First-principles data

With r2SCAN+rVV10, we obtain for hexagonal In2V2Te5 [P-6m2] (remark: the magnetic order is undecided) a maximum on-site magnetic moment of 2.17 μ_B, a μ0M of 0.18 T, a Fermi-level spin polarization magnitude of 82 % and a ferromagnetic stabilization energy relative to the lowest competing magnetic order of 0.0 meV per magnetic atom. With r2SCAN, we obtain for monoclinic GaGeSi2N5 [Cm] a magnetization M of 0.00 μ_B/atom. Calculations on monoclinic Cr2GeTe3 [P21/m] with r2SCAN+rVV10 yield a calculated bandgap energy of 0.00 eV. Calculations on monoclinic Cu5I2O12 [C2/m] with r2SCAN+U yield a calculated lowest direct bandgap of 1.86 eV. Calculations on triclinic CoGeS4 [P1] with r2SCAN+rVV10 yield a mean atomic volume of 18.5 A^3/atom. With r2SCAN+rVV10, we obtain for YBC [Cmcm] a mean atomic volume of 12.9 A^3/atom. With r2SCAN+U, we obtain for triclinic CsAgCoF6 [P-1] a density of 4.70 g/cm³ and a decomposition energy ΔEd (compound minus competing phases) of -4 meV atom⁻¹. With r2SCAN+rVV10, we obtain for orthorhombic metaboric acid [Pca21] a magnetization M of 0.00 μ_B/atom. Calculations on rhombohedral BiNi2TiO6 [R-3] with r2SCAN+U+rVV10 yield a mean atomic volume of 11.3 A^3/atom. Calculations on tetragonal Nb4O5 [P42/nmc] (element: Li) with r2SCAN yield an average binding energy of interstitial Li of 0.09 eV, a V_avg for Li intercalation of 0.09 V, a volumetric strain ΔV/V0 due to filling with Li of 37.5 %, a lithium uptake in atoms per formula unit of 4 and an E_hull of the Li-filled phase (that phase excluded from the hull) of 368 meV atom⁻¹. With r2SCAN, we obtain for monoclinic Li2Cu2O3 [C2] a ΔHf of -1.24 eV atom⁻¹. Calculations on monoclinic CrAgGe2 [P21] with r2SCAN yield a ΔHf of 0.25 eV atom⁻¹. Calculations on cubic cadmium indium sulfide [Fd-3m] with DD-r2SCANH with spin-orbit coupling yield a calculated bandgap energy of 2.67 eV. When CdIn2S4 (Fd-3m) is measured, the band gap is 2.35 eV (single crystal, room-temperature optical absorption). Calculations on rhombohedral ScInF6 [R-3] with r2SCAN yield a ΔHf of -3.53 eV atom⁻¹. Calculations on tetragonal Pt2Sn [I4/mmm] with r2SCAN+rVV10 yield a magnetization M of 0.00 μ_B/atom. Calculations on CoRh2Se4 [Fd-3m] with HSE06 yield a calculated lowest direct bandgap of 1.29 eV.